Measurements on TiAl2 (Cmmm) find a volume of 16.09 Å³/atom (diffraction). CHGNet 0.3.0 (machine-learned potential) gives the Ti-Al compound TiAl<sub>2</sub> [Cmmm] a V/N of 16.0 Å³/atom.
r²SCAN predicts that iron zinc germanide (Fe<sub>6</sub>ZnGe) [P4/mmm] has a V/N of 12.0 Å³/atom.
GGA-PBEsol predicts that the Mo-Ni compound MoNi<sub>2</sub> [P6/mmm] has a V/N of 11.9 Å³/atom.
SevenNet-0 (machine-learned potential) predicts that Ga<sub>2</sub>Al<sub>3</sub>N<sub>3</sub>P<sub>2</sub> [R3m] has a V/N of 14.3 Å³/atom.
HSE predicts that Mg2ZnHg4Te7 [R3m] has a V/N of 34.0 Å³/atom.
GGA-PBEsol predicts that rubidium chromium vanadium chloride (RbCrVCl<sub>6</sub>) [P-31c] (biaxially strained by +1.5% in the (0001) plane) has a V/N of 27.6 Å³/atom.
r²SCAN predicts that the Ag-Cu-Au-Sn compound AgCuAu<sub>3</sub>Sn<sub>3</sub> [P3m1] (biaxially strained by -1.5% in the (10-10) plane) has a V/N of 21.1 Å³/atom.
r²SCAN gives cobalt tungsten silicide (Co<sub>2</sub>WSi<sub>3</sub>) [P-4m2] a V/N of 13.4 Å³/atom.